Computed values

| Formula | Space group | Case | measured | Theory | Theoretical bandgap [eV] |
|---|---|---|---|---|---|
| Ti₃S₂Se₄ | P3m1 | on the lattice of Zr3S2Se4 | - | HSE06+D3(BJ) | 0.8 |
| SnPtSeS₂ | C2/m | - | - | HSE06 hybrid DFT | 2.0 |
| Al₃GaSb₂Bi₂ | Fmm2 | -3% uniaxial strain along [010], other dimensions held | - | PBEsol+D3(BJ) | 0.3 |
| Mg₂CaN₂ | P3̄m1 | -0.75% uniaxial strain along [0001] | unstrained Mg2CaN2 (trigonal P-3m1): band gap = 3.2 eV (powder, 300 K, diffuse reflectance) | GLLB-SC | 4.3 |
| Rb2Li2SeTe | P4mm | - | - | HSE06 hybrid DFT | 3.1 |
| CdCuCsS₂ | Cmme | on the lattice of CsCuCdSe2 | - | PBE0 | 3.5 |
| HfCuLiBr₆ | R3 | +0.75% shear strain between [1-100] and [0001] | - | HSE06+D3(BJ) | 3.3 |
| CuBiOS | P4/nmm | - | band gap = 1.1 eV (tetragonal ZrCuSiAs type, powder, 300 K, UV-Vis diffuse reflectance) | r²SCAN-L | 0.6 |
| NbSe₂Cl₂ | C2/m | - | - | PBE0 | 2.3 |
| Ga₂YLaGe₂ | P3̄m1 | - | - | HSE06 hybrid DFT | 0.0 |
| Cd₂Zn₂SSe₂Te | P1 | - | - | HSE06 hybrid DFT | 1.9 |
| MgZnO2 | P4/mmm | - | Mg0.5Zn0.5O (alloy): band gap = 4.5 eV (film, metastable solid solution) | DFT-LDA | 1.8 |
| Al₂Si₂S₃O₃ | P1 | - | - | HSE06 hybrid DFT | 3.5 |
| SbNO | P3₂ | - | - | MS1 | 1.4 |
| SnNiSb | F4̄3m | - | - | PBEsol+DMFT | 0.0 |
| NbKSe₃ | Amm2 | - | - | TASK | 0.0 |